formula & space group & system & method & remark & result & lab value \\
\hline
B1 LaP & - & -3% equibiaxial strain in (001) & PBE+D3(BJ) & doubtful & mean density of states in a window of roughly ±0.2 eV centred on E$_F$ 0.127 states/eV per atom & - \\
orthorhombic B$_2$Al$_2$P$_3$As & Amm2, no. 38 & - & revPBE+D3(BJ) & - & theoretical smallest direct gap 0.513 eV & - \\
monoclinic NiFeO$_2$ & C2/m, no. 12 & - & DFT-PBEsol & - & volume 9.1 Å^3/atom & - \\
HgO & P3221 & +0.75% uniaxial strain along [1-100] & PBE+D3(BJ) & - & volume 17.0 Å^3/atom & unstrained HgO (Imm2): volume = 16.13 Å³/atom (diffraction) \\
WTeMo2O12 & I4mm & +1% biaxial strain in the (001) plane & DFT-PBE & - & average electron effective mass 0.37 mₑ & - \\
trigonal AlInCu$_2$O$_4$ & P$\bar{3}$m1, no. 164 & +0.8% equibiaxial strain in (0001) & DFT-PBEsol & - & strain component in the direction normal to (0001) -0.395 % & - \\
cubic TiNi$_4$SiO$_8$ & F$\bar{4}$3m, no. 216 & - & DFT-r2SCAN & - & net spin moment 0.57 μB/atom & - \\
trigonal ZnCr$_5$As$_3$ & P$\bar{3}$c1, no. 165 & - & DFT-PBE & - & net spin moment 0.00 μB/atom & - \\
monoclinic Ga$_6$PNAs$_3$Sb & Cm, no. 8 & - & DFT-PBEsol & - & theoretical electronic band gap 0.00 eV & - \\
orthorhombic VAlCs$_4$P$_4$ & I222, no. 23 & - & SevenNet-0 (machine-learned potential) & - & lowest zone-centre optic mode frequency (negative when imaginary) 38.31 1/cm & - \\
Sn2SSe & C2/m & - & PW91 & - & ΔE$_f$ -0.54 eV atom⁻¹ & - \\
monoclinic AlSc$_5$N$_6$ & C2/m, no. 12 & - & DFT-PBEsol & - & lowest zone-centre optic mode frequency (negative when imaginary) 178.7 1/cm & - \\
monoclinic VTaO$_5$ & P2$_1$/m, no. 11 & under biaxial strain of +3% in the (010) plane, other dimensions fixed & DFT-PBEsol & doubtful & average electron effective mass 2.28 mₑ & - \\
orthorhombic NbTaCN & Pmm2, no. 25 & - & DFT-PBEsol & - & distance from N to its farthest first-shell neighbor 2.264 Å & - \\
monoclinic FeBi$_2$CoO$_6$ & C2/m, no. 12 & - & PET-OMat-S (machine-learned potential) & without LO-TO splitting & highest Γ-point phonon frequency 633 1/cm & - \\
monoclinic Sn$_2$CuAg$_5$ & P2$_1$/m, no. 11 & +2.4% strain along [001], no Poisson relaxation & DFT-PBE & - & mean density of states in a window of roughly ±0.4 eV centred on E$_F$ 0.260 states/eV per atom & - \\
rhombohedral AgCo & R$\bar{3}$m, no. 166 & +1.5% [0001] uniaxial strain & DFT-PBEsol & - & volume 13.8 Å^3/atom & - \\
MnFeCo3Ni3 & P4mm & - & DFT-PBEsol & - & net spin moment 1.30 μB/atom & - \\
tetragonal SnGeSe$_4$ & I$\bar{4}$, no. 82 & under biaxial strain of +1.5% in the (001) plane, other dimensions fixed & DFT-PBE & - & theoretical electronic band gap 1.45 eV & - \\
alpha-Ti & - & - & DFT-r2SCAN & - & mean density of states in a window of roughly ±0.2 eV centred on E$_F$ 0.899 states/eV per atom; mean carrier speed at the Fermi energy 3.170 10⁵ m/s & - \\
cubic Mn$_2$ReSi & Fm$\bar{3}$m, no. 225 & - & DFT-PBEsol & - & bulk modulus K 310 GPa & - \\
rock salt ZnO & - & - & DFT-PBE & doubtful: it includes the strain energy of another functional's geometry & energy relative to zinc blende 136.8 meV atom⁻¹ & - \\
cubic Cr$_4$AlAuS$_8$ & F$\bar{4}$3m, no. 216 & - & DFT-PBE & - & largest local magnetic moment (spin contribution) 2.910 μ_B & - \\
In2BAlN4 & Pm & - & DFT-PBEsol & - & volume 11.7 Å^3/atom & - \\
trigonal ZnGeN$_2$ & P3m1, no. 156 & +1.5% equibiaxial strain in (0001) & DFT-PBEsol & - & energy relative to the unstrained structure 5.383 meV atom⁻¹; average in-plane stress (tensile positive) 5.019 GPa & - \\
MnP-type NiSi & - & +1.2% equibiaxial strain in (001) & SevenNet-l3i5 (machine-learned potential) & - & volume 12.3 Å^3/atom & unstrained NiSi (Pnma): volume = 12.09 Å³/atom (diffraction) \\
Mn2IrCoGe2 & P-6m2 & -1% biaxial strain in the (0001) plane & DFT-PBEsol & - & volume 12.7 Å^3/atom & - \\
Gd3CoAu2Cu3 & R-3 & - & PBE+U & - & a 8.106 Å; cell parameter along the c axis 18.76 Å & - \\
trigonal Re$_2$CoRbO$_8$ & P$\bar{3}$m1, no. 164 & - & PBE+U & - & largest local magnetic moment (spin contribution) 2.130 μ_B & - \\
SrRu2ZrO6 & Fm-3m & - & SevenNet-0 (machine-learned potential) & - & ΔE$_f$ -1.44 eV atom⁻¹ & - \\
monoclinic SnPI & Cm, no. 8 & - & PET-MAD-S 1.6+D3(BJ) (machine-learned potential) & - & bulk modulus K 26 GPa & - \\
trigonal ScGe$_2$SbTe$_5$ & P3m1, no. 156 & - & DFT-r2SCAN & - & average electron effective mass 0.33 mₑ & - \\